Calculated properties

At the HSE06+D3(BJ) level, Bi₂S₃Sb₂ in No. 166 shows a volume of 25.8 Å³/atom.
At the DFT-r2SCAN level, K₂Se₄TaTl in No. 121 shows a volume of 32.2 Å³/atom.
At the r2SCAN+rVV10 level, bcc K (ε_biax = +1% in the (001) plane) shows a volume of 75.0 Å³/atom. In experiments on unstrained K (Im-3m), the volume is 72.23 Å³/atom (78 K, diffraction).
According to r2SCANh, FeNb₂PtSn₂ in No. 122 has a volume of 18.7 Å³/atom.